Simulation summary

PBEsol+DMFT run on Nb3Te (Pm-3n) finished: calculated E_gap = 0.0 eV; vs measured: band gap = 0 eV (A15, a metal, no gap)
HSE06 run on Ca2GeSiN4 (I-4, #82) finished: CBM effective mass = 0.34 m₀
r²SCAN run on rutile vanadium dioxide finished: average volume per atom = 10 Å³ per atom; vs measured: volume = 9.77 Å³/atom (diffraction)
PBEsol run on TaNb2SiGe (Pmc21, #26), 4 + 4 superlattice finished: ΔHf = -0.6 eV per atom
r²SCAN run on body-centered cubic palladium finished: density = 11.70 g/cm³, mean nearest-neighbor separation = 2.697 Å, unit-cell parameter a = 3.114 Å, average nearest-neighbor distance around Pd (CN = 8) = 2.697 Å; vs measured: Pd (Fm-3m): density = 12.02 g/cm³ (wrought metal)
r²SCAN run on Pt2Rh2CuAl3 (Pmmm), 1 + 1 superlattice finished: density = 11.34 g/cm³, mean nearest-neighbor separation = 2.579 Å, unit-cell parameter a = 3.256 Å, lattice parameter b = 4.069 Å, lattice parameter c = 8.187 Å, average nearest-neighbor distance around Rh (CN = 8) = 2.612 Å
PBEsol run on TaCoNiAl (R-3m, #166), 2 + 2 superlattice finished: electronic density of states near the Fermi level (within about 0.4 eV) = 0.757 states/eV per atom, spin polarisation of the electronic states near the Fermi level = -1.60 %, shear modulus (VRH average) = 65.03 GPa, aggregate Young's modulus Y (VRH) = 177.2 GPa, largest local spin magnetic moment μ_spin = 0.465 μ_B, Voigt-Reuss-Hill Poisson ratio ν_VRH = 0.362
r²SCAN run on Sc2AlGaN4 (Pm, #6), 3 + 3 superlattice finished: median photon energy of the optical transitions = 6.721 eV
BLYP run on A-type Y2O3 (P-3m1) finished: elastic tensor component C44 = 69.91 GPa, Voigt-Reuss-Hill Poisson ratio ν_VRH = 0.364, polycrystalline longitudinal sound velocity = 5.891 km s⁻¹, transverse elastic wave velocity in the polycrystal = 2.721 km s⁻¹, θD^el = 376.0 K; vs measured: Y2O3 (Ia-3): Poisson's ratio = 0.307 (single crystal, Brillouin scattering); Y2O3 (cubic, Ia-3): longitudinal speed of sound = 6.66 km/s (polycrystal, 298 K, resonance), transverse speed of sound = 3.609 km/s (polycrystal, 298 K, resonance), Debye temperature = 465 K (single crystal)
HSE06 run on CrWB8 (P2/m), 1 + 1 superlattice (remark: doubtful: it includes the strain energy of another functional's geometry) finished: ΔHf = -0.1 eV per atom
r2SCAN+rVV10 run on CaMgPN3 (Cm), 1 + 1 superlattice finished: CBM effective mass = 0.39 m₀
r²SCAN run on Hf4InGaC2 (R-3m, #166), 1 + 1 superlattice finished: ΔHf = -0.8 eV per atom
MACE-MPA-0 (machine-learned potential) run on VCrPt2 (P4/mmm, #123), 2 + 2 superlattice finished: ΔHf = -0.4 eV per atom
WC run on PdAl2 (Fm-3m, #225) finished: average volume per atom = 17 Å³ per atom
HSE06+BSE run on magnesium sesquicarbide (C2/m, #12) finished: binding energy Eb of the lowest-energy direct exciton = 0.287 eV, energy of the first bright exciton = 2.809 eV, spectral reflectance at 589 nm = 23.96 %, refractive index n (λ = 589 nm) = 2.918
PBEsol run on CdPbZr6 (P4/mmm, #123), 1 + 1 superlattice finished: calculated E_gap = 0.0 eV
HSE06 run on Co8FeAg (P2/c, #13), 2 + 2 superlattice finished: total magnetic moment per atom = 1.8 μB per atom
LAK run on CaCu2O3 (Pmmn) finished: electronic density of states near the Fermi level (within about 0.4 eV) = 0.279 states/eV per atom
PET-MAD-S 1.6 (machine-learned potential) run on LaPdAl2 (Cmcm, #63) finished: ΔHf = -0.8 eV per atom
PET-OMat-S (machine-learned potential) run on L10 TaIr finished: elastic tensor component C44 = 117.7 GPa, highest Γ-point phonon frequency of the simulation cell = 166.2 cm⁻¹, Voigt-Reuss-Hill Poisson ratio ν_VRH = 0.330, polycrystalline longitudinal sound velocity = 4.529 km s⁻¹, transverse elastic wave velocity in the polycrystal = 2.280 km s⁻¹, θD^el = 301.2 K
PBEsol run on Ti4NiPt (P4/mmm, #123), 1 + 1 superlattice finished: θD^el = 390.4 K
r²SCAN run on Nb6TlIn (Pm-3), 1 + 1 superlattice finished: density = 9.693 g/cm³, mean nearest-neighbor separation = 2.730 Å, unit-cell parameter a = 5.315 Å, average nearest-neighbor distance around In (CN = 12) = 2.970 Å, average nearest-neighbor distance around Tl (CN = 12) = 2.973 Å
HSE06 run on Ag2Zn2InGa (Pm, #6) finished: ΔHf = 0.0 eV per atom
SevenNet-l3i5 (machine-learned potential) run on PtIn2 (Fm-3m) finished: bulk modulus = 90 GPa